First-principles data

HSE06 predicts that monoclinic Ga2S3 has a calculated band gap of 2.98 eV. Experimentally, Ga2S3 (Cc) has a band gap of 3.2 eV. r²SCAN gives tetragonal Ta4GeB(1 1 1) (P4/mcc, no. 124) a work function φ of 3.85 eV. DD-r2SCANH with spin-orbit coupling gives GaAl2P3 (Cc) a calculated band gap of 2.49 eV. r²SCAN gives the (103) surface of LaMn2Si2 (I4/mmm) (no spin) an E_surf of 1.47 J/m^2. r²SCAN gives orthorhombic VTiP(2 1 0) (Pnma, no. 62) an E_surf of 2.15 J/m^2. r²SCAN predicts that the (30-31) surface of CaPt5 (P6/mmm) has an E_surf of 1.61 J/m^2. r2SCAN+rVV10 gives Sr2Ca2Bi2O (I4/mmm) a bulk modulus B of 47 GPa. r2SCAN+rVV10 predicts that rhombohedral Bi3YO6 (R-3, no. 148) has a bulk modulus B of 63 GPa. r²SCAN gives the (010) surface of Ag16Sn7WTe8S16 (Fmm2) an E_surf of 0.26 J/m^2. r²SCAN gives hexagonal AlNiCe (P-62m, no. 189) a bulk modulus B of 97 GPa. r²SCAN predicts that orthorhombic Mg4La3Si4 (Immm, no. 71) has a shear modulus of elasticity of 30 GPa and an E-modulus of 77 GPa. G0W0 from r2SCAN predicts that Ge3TeS2 (P3m1) has a calculated G0W0 band gap of 0.72 eV. PET-MAD predicts that the (21-31) surface of Sr2Pt7In12 (P-6) has a MLIP molecular adsorption energy of CH4 (MLIP-relaxed structures) of -0.32 eV. r2SCAN+U gives La24ScTi7O48 (Cm) an enthalpy of formation of -3.62 eV/atom. r2SCAN+rVV10 gives α2-AlTi3 a cell volume per atom of 16.4 Å³/atom. In the lab, AlTi3 (P63/mmc) shows a volume of 16.72 Å³/atom (300 K, diffraction). HSE06 predicts that Ba2Hf7O16 (R-3) has a calculated E_g (direct) of 5.93 eV.